When wurtzite gallium nitride (temperature: 300, carriers: holes, doping: 18) is calculated with AMSET in r2SCAN, the Seebeck coefficient at 300 K and a hole concentration of 10¹⁸ cm⁻³ (AMSET) is 591 uV/K. When NaGaGe (P4/nmm) is calculated with DFT (r2SCAN), the ΔH_f is -0.19 eV per atom. When LiSbTe2 (R-3m) is calculated with r2SCAN+rVV10, the average volume per atom is 28.1 Å3/atom. When strontium uranate (Cmmm) is calculated with DFT (r2SCAN), the average volume per atom is 16.4 Å3/atom. When lithium disilicate (Ccc2) is calculated with DFT (r2SCAN), the density is 2.45 g/cm3, the decomposition energy (negative if stable) is -2 meV/atom and the cohesive energy is 5.80 eV per atom. Measurements on Li2Si2O5 (Ccc2) find a density of 2.454 g/cm³ (orthorhombic). We ran DFT (r2SCAN) on RbK3Nb3SbO12 (R-3m) and found that its average volume per atom is 14.9 Å3/atom. When Li2YBiS4 (R-3m) is calculated with DFT (PBE), the electron band mass is 0.30 m₀. When BaAl4 (I4/mmm) is calculated with r2SCAN+rVV10, the density is 3.48 g/cm3, the decomposition energy (negative if stable) is -104 meV/atom, the cohesive energy is 3.73 eV per atom and the density of states at the Fermi level is 0.23 per eV per atom. In the lab, BaAl4 (I4/mmm) shows a density of 3.54 g/cm³ (X-ray density). We ran DFT (r2SCAN) on SrInON (P6_3mc) and found that its average volume per atom is 16.8 Å3/atom. We ran optB86b-vdW on Ta2Se (P4/nmm) and found that its average volume per atom is 18.9 Å3/atom. When it is measured, the volume is 18.67 Å³/atom (diffraction). When calcium azide (C2/m) is calculated with DFT (r2SCAN), the ΔH_f is -0.14 eV per atom. In experiments on Ca(N3)2 (Fddd), the formation enthalpy is 0.0216 eV/atom. When CsLuTe2 (R-3m) is calculated with DFT (r2SCAN), the density is 6.09 g/cm3 and the cohesive energy is 3.96 eV per atom. We ran r2SCAN+rVV10 on Rb2NaTlBr6 (Fm-3m) and found that its ΔH_f is -1.39 eV per atom. When Y2Ga2AlSi (P-6m2) is calculated with DFT (r2SCAN), the r2SCAN resistivity of a square wire of width 8 nm at 300 K is 32.1 μΩ·cm. When SrZrN2 (P4/nmm) is calculated with r2SCAN+rVV10, the density is 5.09 g/cm3 and the cohesive energy is 6.00 eV per atom. When hexagonal bismuth phosphate is calculated with DFT (r2SCAN), the ΔH_f is -2.08 eV per atom. In experiments on BiPO4 (monoclinic, P21/c), the formation enthalpy is -1173 kJ/mol, or -2.026 eV/atom. When Cu2MnSb (R-3m) is calculated with DFT (r2SCAN), the max. atomic moment is 3.98 μ_B, the magnetization is 0.00 T, the Fermi-level spin polarization magnitude is 0.0 % and the energy advantage of parallel spin alignment over the best alternative arrangement is -17 meV per magnetic atom. We ran hybrid DFT (HSE06) on Na2ZnGeO4 (Pc) and found that its calculated VBM–CBM gap is 4.60 eV. When Na2TiWO6 (P31c) is calculated with HSE06, of the electrons alone, at long wavelengths, the linear birefringence is 0.375 and the refr. index is 1.911. We ran r2SCAN, averaged at 300 K on Mn2ZnAs2 (Cm) and found that its average hole effective mass is 0.44 m₀. When CaSb2S4 (R-3m) is calculated with r2SCAN, averaged at 300 K, the average hole effective mass is 0.83 m₀. We ran DFT (r2SCAN) on CaPbLaF7 (Imm2) and found that its decomposition energy (negative if stable) is 46 meV/atom. We ran DFT (r2SCAN) on Nb2CN (P4/mmm) and found that its density is 8.01 g/cm3, its decomposition energy (negative if stable) is 106 meV/atom, its cohesive energy is 7.20 eV per atom and its density of states at the Fermi level is 0.42 per eV per atom. When KAg2As4 (I4/mmm) is calculated with DFT (PBE), the density is 4.81 g/cm3, the decomposition energy (negative if stable) is 122 meV/atom, the cohesive energy is 2.61 eV per atom and the density of states at the Fermi level is 0.36 per eV per atom. When sodium sulfite (P-3) is calculated with r2SCAN, of the electrons alone, at long wavelengths, the refr. index is 1.563 and the linear birefringence is 0.052. In experiments on Na2SO3 (P-3), the refractive index is 1.565. We ran phonons alone in r2SCAN, at 300 K on CsY2S3 (P-3m1) and found that its r2SCAN electron mean free path at 300 K is 4.8 nm. We ran DFT (r2SCAN) on L12 Fe3Pt (Pm-3m) and found that its ΔH_f is -0.15 eV per atom. When Rb3TaSe4 (Pnma) is calculated with r2SCAN+rVV10 with independent particles and HSE06's gap, where absorption reaches 1 per μm, the photon energy at which the absorption coefficient reaches 1 μm⁻¹ is 3.36 eV. We ran r2SCAN+rVV10 on Au5Ga4Sb3 (R-3m) and found that its decomposition energy (negative if stable) is 79 meV/atom and its density of states at the Fermi level is 0.34 per eV per atom. When HgICl (Cmcm) is calculated with r2SCAN+D4, the ΔH_f is -0.58 eV per atom. We ran DFT (PBEsol) on Li3IrPd2 (P-6m2) and found that its electrical resistivity at 300 K is 5.4 μΩ·cm. We ran DFT (r2SCAN) on NiAs-type PtSb (P6_3/mmc) and found that its phonon-limited resistivity at 300 K along the most conductive direction (r2SCAN) is 17.15 μΩ·cm, its resistivity anisotropy ρ_max/ρ_min (r2SCAN) is 1.23, its ρ_ph(77 K) from Ziman's formula with r2SCAN is 3.98 μΩ·cm, its r2SCAN phonon-limited TCR at 300 K is 0.34 % per K, its Drude relaxation time at 300 K (r2SCAN) is 6.3 fs and its plasma energy ħω_p (r2SCAN) is 6.51 eV.